Computed values

Q: What does PBE+D3(BJ) give for CdZnAsCl (P3m1)?
A: The lattice parameter along the a axis is 4.390 Å, the lattice parameter c is 6.489 Å, the D_calc is 4.418 g/cm^3 and the avg. NN distance rNN is 2.492 Å.

Task: estimate the PBEsol result for Co₂PtNi (Cmmm) (-0.75% uniaxial strain along [001]).
Answer: lattice parameter along the a axis 5.048 Å, lattice parameter b 7.256 Å, lattice parameter c 2.561 Å, D_calc 13.16 g/cm^3, avg. NN distance rNN 2.524 Å and minimum first-shell coordination distance d_min of Ni 2.524 Å

Q: What does PBE give for Si2GeO6 (C222)?
A: The lattice parameter along the a axis is 5.167 Å, the lattice parameter b is 9.103 Å, the lattice parameter c is 5.700 Å, the D_calc is 2.785 g/cm^3 and the avg. NN distance rNN is 1.637 Å.

Task: estimate the PBEsol result for Cu₆AlSn (Pmm2) (+1.5% uniaxial strain along [001]).
Answer: lattice parameter along the a axis 4.221 Å, lattice parameter b 5.290 Å, lattice parameter c 4.658 Å, D_calc 8.415 g/cm^3, avg. NN distance rNN 2.555 Å and minimum first-shell coordination distance d_min of Sn 2.645 Å

Q: What does PBE+D3(BJ) give for MoReTe₄ (P-6m2) (at 1.5 GPa)?
A: The lattice parameter along the a axis is 3.477 Å, the lattice parameter c is 13.25 Å, the D_calc is 9.491 g/cm^3, the avg. NN distance rNN is 2.693 Å, the minimum first-shell coordination distance d_min of Re is 2.681 Å and the maximum first-shell bond length around rhenium is 2.681 Å.

Task: estimate the r2SCAN result for ZnBiS (Pnma).
Answer: lattice parameter along the a axis 13.90 Å, lattice parameter b 3.999 Å, lattice parameter c 5.947 Å, D_calc 6.159 g/cm^3 and avg. NN distance rNN 2.480 Å

Task: estimate the PBEsol result for Ti₄In₂CN (P-3m1).
Answer: lattice parameter along the a axis 3.094 Å, lattice parameter c 13.88 Å, D_calc 6.454 g/cm^3 and avg. NN distance rNN 2.311 Å

Task: estimate the PBE+D3(BJ) result for SeS₂ (C2) (P1 order with 67% unlike pairs).
Answer: lattice parameter along the a axis 7.132 Å, lattice parameter b 4.289 Å, lattice parameter c 4.660 Å, D_calc 3.343 g/cm^3 and avg. NN distance rNN 2.134 Å

Task: estimate the PBE result for In₃PAs₂ (P3m1) (-2% uniaxial strain along [0001]).
Answer: lattice parameter along the a axis 4.343 Å, lattice parameter c 10.38 Å, D_calc 5.144 g/cm^3, avg. NN distance rNN 2.618 Å, minimum first-shell coordination distance d_min of As 2.650 Å and maximum first-shell bond length around arsenic 2.656 Å

Q: What does PBEsol give for Cu2CoSnS4 (Fmm2) (+3% uniaxial strain along [001])?
A: The lattice parameter along the a axis is 7.455 Å, the lattice parameter b is 7.481 Å, the lattice parameter c is 10.80 Å, the D_calc is 4.773 g/cm^3, the avg. NN distance rNN is 2.262 Å and the minimum first-shell coordination distance d_min of Co is 2.217 Å.
As measured, unstrained Cu2CoSnS4 (tetragonal, I-42m) has a density of 4.56 g/cm³ (calculated from lattice parameters, X-ray).

Q: What does rev-vdW-DF2 give for Sn₄S₃Se₅ (Cm) (-4.5% biaxial strain in the (010) plane)?
A: The lattice parameter along the a axis is 23.81 Å, the lattice parameter b is 3.903 Å, the lattice parameter c is 6.279 Å, the D_calc is 5.696 g/cm^3, the avg. NN distance rNN is 2.606 Å and the minimum first-shell coordination distance d_min of S is 2.548 Å.

Task: estimate the LDA result for a sheet of Sb₂Te₃ (+1% uniaxial strain in its plane, at right angles to a shortest lattice vector).
Answer: lattice parameter along the a axis 4.188 Å, lattice parameter b 10.46 Å, avg. NN distance rNN 2.894 Å, thickness between the outermost atoms 6.393 Å, minimum first-shell coordination distance d_min of Sb 2.831 Å and maximum first-shell bond length around antimony 3.281 Å

Q: What does PBEsol give for alpha-quartz-type AlPO₄?
A: The lattice parameter along the a axis is 4.987 Å, the lattice parameter c is 11.03 Å, the D_calc is 2.557 g/cm^3, the avg. NN distance rNN is 1.570 Å, the minimum first-shell coordination distance d_min of Al is 1.743 Å and the maximum first-shell bond length around aluminum is 1.749 Å.
Experimentally, AlPO4 (P3121) has a = 4.92, c = 10.91 Å (C8, quartz type, form stable below 800 C) and a density of 2.57 g/cm³ (printed as specific gravity).

Task: estimate the PBEsol result for Ga₅As₃Sb₂ (Cm) (-1.2% biaxial strain in the (001) plane).
Answer: lattice parameter along the a axis 13.54 Å, lattice parameter b 4.089 Å, lattice parameter c 10.12 Å, D_calc 5.529 g/cm^3, avg. NN distance rNN 2.475 Å and minimum first-shell coordination distance d_min of Sb 2.590 Å

Task: estimate the PBE+U result for NaVAs₂O₇ (C2).
Answer: lattice parameter along the a axis 6.967 Å, lattice parameter b 8.673 Å, lattice parameter c 4.804 Å and lattice angle β of the conventional cell 101.6 degrees

Task: estimate the PBEsol result for SnSi4C5 (I-4m2).
Answer: lattice parameter along the a axis 3.169 Å, lattice parameter c 22.55 Å, D_calc 4.270 g/cm^3 and avg. NN distance rNN 1.922 Å

Q: What does PBE give for La3Sn2N3O4 (Immm)?
A: The lattice parameter along the a axis is 4.082 Å, the lattice parameter b is 4.143 Å, the lattice parameter c is 21.17 Å, the D_calc is 7.052 g/cm^3 and the avg. NN distance rNN is 2.218 Å.

Q: What does PBEsol give for InGa3P4 (R3m)?
A: The lattice parameter along the a axis is 3.918 Å, the lattice parameter c is 38.56 Å, the D_calc is 4.352 g/cm^3 and the avg. NN distance rNN is 2.371 Å.

Q: What does PBEsol give for NbWGeSi₃ (Amm2) (+3.6% biaxial strain in the (100) plane)?
A: The lattice parameter along the a axis is 4.561 Å, the lattice parameter b is 4.770 Å, the lattice parameter c is 8.365 Å, the D_calc is 7.915 g/cm^3, the avg. NN distance rNN is 2.657 Å and the minimum first-shell coordination distance d_min of Nb is 2.650 Å.

Task: estimate the r2SCAN result for Ag₂CuSn (Pmn2₁).
Answer: lattice parameter along the a axis 4.634 Å, lattice parameter b 5.006 Å, lattice parameter c 5.969 Å, D_calc 9.547 g/cm^3 and avg. NN distance rNN 2.827 Å

Q: What does PBEsol give for rutile CrO2 (P42/mnm) (+1.5% uniaxial strain along [001])?
A: The lattice parameter along the a axis is 4.375 Å, the lattice parameter c is 2.933 Å, the D_calc is 4.969 g/cm^3, the avg. NN distance rNN is 1.880 Å, the minimum first-shell coordination distance d_min of O is 1.880 Å and the maximum first-shell bond length around oxygen is 1.904 Å.
When unstrained CrO2 (P42/mnm) is measured, the density is 4.8 g/cm³ (powder). When unstrained CrO2 (tetragonal, P42/mnm) is measured, a = 4.41, c = 2.91 Å.

Task: estimate the PBEsol result for InGaPSb (R3m) (+0.75% uniaxial strain along [0001]).
Answer: lattice parameter along the a axis 4.204 Å, lattice parameter c 21.29 Å, D_calc 5.158 g/cm^3, avg. NN distance rNN 2.556 Å, minimum first-shell coordination distance d_min of In 2.540 Å and maximum first-shell bond length around indium 2.730 Å

Task: estimate the PBE+U result for Ti3In2MnO9 (C2/m).
Answer: lattice parameter along the a axis 18.29 Å, lattice parameter b 3.612 Å, lattice parameter c 12.97 Å and lattice angle β of the conventional cell 114.5 degrees

Q: What does PBEsol give for YFe₄Al₈ (I4/mmm) (+0.8% biaxial strain in the (001) plane)?
A: The lattice parameter along the a axis is 8.684 Å, the lattice parameter c is 4.957 Å, the D_calc is 4.692 g/cm^3, the avg. NN distance rNN is 2.569 Å, the minimum first-shell coordination distance d_min of Al is 2.513 Å and the maximum first-shell bond length around aluminum is 3.163 Å.
Experimentally, unstrained YFe4Al8 (CeMn4Al8 type (ordered ThMn12), I4/mmm) has a = 8.72, c = 5.04 Å (X-ray diffraction).

Q: What does PBE give for monoclinic AlNbO₄ (C2/m)?
A: The lattice parameter along the a axis is 12.25 Å, the lattice parameter b is 3.793 Å, the lattice parameter c is 6.537 Å, the D_calc is 4.222 g/cm^3, the avg. NN distance rNN is 1.874 Å and the lattice angle β of the conventional cell is 107.8 degrees.
In experiments on it, a = 12.156, b = 3.735, c = 6.489 Å (X-ray powder diffraction, on the paper's own axes).

Q: What does PBEsol give for ZnB2CSi (Pmn21) (at 6 GPa)?
A: The lattice parameter along the a axis is 2.836 Å, the lattice parameter b is 10.19 Å, the lattice parameter c is 3.849 Å, the D_calc is 3.797 g/cm^3, the avg. NN distance rNN is 1.833 Å and the minimum first-shell coordination distance d_min of B is 1.586 Å.

Q: What does PBE give for ScCu₂InO₄ (P-3m1) (-2% uniaxial strain along [1-100])?
A: The lattice parameter along the a axis is 3.257 Å, the lattice parameter c is 11.63 Å, the D_calc is 5.383 g/cm^3, the avg. NN distance rNN is 1.923 Å, the minimum first-shell coordination distance d_min of Sc is 2.129 Å and the maximum first-shell bond length around scandium is 2.153 Å.

Q: What does PBE+D3(BJ) give for WSSe (P-3m1) (-2.4% biaxial strain in the (0001) plane)?
A: The lattice parameter along the a axis is 3.139 Å, the lattice parameter c is 12.58 Å, the D_calc is 9.125 g/cm^3, the avg. NN distance rNN is 2.438 Å, the minimum first-shell coordination distance d_min of S is 2.397 Å and the maximum first-shell bond length around sulfur is 2.397 Å.

Task: estimate the PBE result for CoNiAl₂ (Cmcm).
Answer: lattice parameter along the a axis 5.692 Å, lattice parameter b 8.178 Å, lattice parameter c 4.087 Å, D_calc 5.991 g/cm^3, avg. NN distance rNN 2.468 Å and minimum first-shell coordination distance d_min of Al 2.466 Å

Q: What does PBEsol give for Mo2Re2ZnAl (Cm)?
A: The lattice parameter along the a axis is 9.465 Å, the lattice parameter b is 3.125 Å, the lattice parameter c is 6.274 Å, the D_calc is 12.46 g/cm^3, the avg. NN distance rNN is 2.621 Å and the lattice angle β of the conventional cell is 109.4 degrees.

Q: What does PBEsol give for a sheet of HfZrTi₂Se₈?
A: The lattice parameter along the a axis is 3.602 Å, the lattice parameter b is 12.48 Å, the avg. NN distance rNN is 2.573 Å and the thickness between the outermost atoms is 3.187 Å.

Task: estimate the r2SCAN+rVV10 result for Si₆C₅Ge (P3m1).
Answer: lattice parameter along the a axis 3.045 Å, lattice parameter c 18.47 Å, D_calc 3.373 g/cm^3 and avg. NN distance rNN 1.924 Å